We ran DFT-HSE06 on Cu3TeS4 [#31] and found that its calculated band gap is 0.0 eV.
We ran r2SCAN+rVV10 on C24H26Cd2N4O10 [#2] and found that its electrons per atom (filled shells, N 2p) is 3.8, its band centre from the valence band top (filled shells, N 2p) is -5.10 eV, its electrons per atom (filled shells, H 1s) is 0.6, its band centre from the valence band top (filled shells, H 1s) is -5.48 eV, its electrons per atom (filled shells, Cd 4d) is 10 and its band centre from the valence band top (filled shells, Cd 4d) is -6.56 eV.
When Na3H2At [#139] is calculated with DFT-r2SCAN, the formation energy is -0.6 eV per atom.
When La12Ni6P [#204] is calculated with DFT-r2SCAN, the electrons outside the atoms per formula unit is 0.36.
When pyrochlore Y2Mn2O7 is calculated with r2SCAN+U, the mean Bader charge (Y) is 2.25 e, the mean Bader charge (Mn) is 2.04 e and the mean Bader charge (O) is -1.23 e.
When stannous sulfide [#36] is calculated with r2SCAN+rVV10 shifted to the HSE06 gap, the refractive index at long wavelengths is 3.43, the electronic permittivity is 11.8, the refractive index at 589 nm is 4.38, the birefringence at long wavelengths is 0.162, the birefringence at 589 nm is 0.309 and the onset of direct absorption at 1 per μm is 1.60 eV. In experiments on SnS (Pnma), the electronic permittivity is 14 (single crystal, along c, 300 K, oscillator fit to polarised far-infrared reflectivity). In experiments on SnS (orthorhombic), the refractive index is 3.6 (single crystal, infrared, extrapolated to zero wavelength, excluding lattice and free-carrier parts, infrared reflection).
When YRhBC [#129] is calculated with DFT-r2SCAN, the states at the Fermi level is 0.36 per eV per atom.
When Rb2ThI4Br2 [C2/m] is calculated with r2SCAN+rVV10, the field gradient Vzz (Br) is 2.86 ×10²¹ V/m², the field gradient's asymmetry (Br) is 0.65, the quadrupole coupling size (Br) is 21.3 MHz and the highest NQR line (Br) is 11.4 MHz.
When sillenite Bi25FeO40 [#195] is calculated with r2SCAN+U, the other spins edge below the valence band top is 0.07 eV and the other spins edge above the conduction band bottom is 0.00 eV.
When V2O3F [#63] is calculated with r2SCAN+U, the electron effective mass is 1.80 electron masses.
When VOF3 [Pna21] is calculated with r2SCAN+rVV10, the electron mass (along b) is 20 m_e, the electron mass (along c) is 28 m_e and the electron mass (along a) is 29 m_e.
When HfNi2Rh [P4/mmm] is calculated with DFT-r2SCAN, the nearest neighbours (Hf–Rh) is 2.65 Å and the nearest neighbours (Ni–Ni) is 2.65 Å.
When Sr4Au3Ge [#25] is calculated with DFT-r2SCAN, the colour CIELAB (L*) is 70, the colour CIELAB (a*) is 6, the colour CIELAB (b*) is 6 and the colour CIELAB (C*) is 9.
When Cs3Li2UCl9 [#164] is calculated with r2SCAN+U, the energy above hull is 15 meV/atom and the density is 3.57 g/cm³.
We ran r2SCAN+U on cobalt(II) aluminate spinel and found that its electron density of states mass is 9.4 m_e, its effective density of conduction states at 300 K is 7.3e+20 per cm³, its distance to the next conduction band of its spin is 0.14 eV, its hole mass is 4.1 m_e, its hole density of states mass is 7.3 m_e and its effective density of valence states at 300 K is 5e+20 per cm³.
We ran DFT-r2SCAN on FeRhGe2 [#26] and found that its largest spin moment within a sphere is 2.56 μB and its best other order less best altermagnet is -97 meV per magnetic atom.